Simulation summary

Experimentally, Sn3SSe5 (alloy, P-3m1) has an optical gap of 1.41 eV (300 K, piezoreflectance).
Q: What does HSE06@PBE give for Sn3SSe5 (R3)?
A: The calculated band gap is 1.07 eV.

Measurements on LaOI (P4/nmm) find a volume of 26.12 Å³/atom (diffraction).
Task: estimate the vdW-DF2 result for lanthanum oxyiodide (LaOI) (P4/nmm).
Answer: volume 29.3 Å³ per atom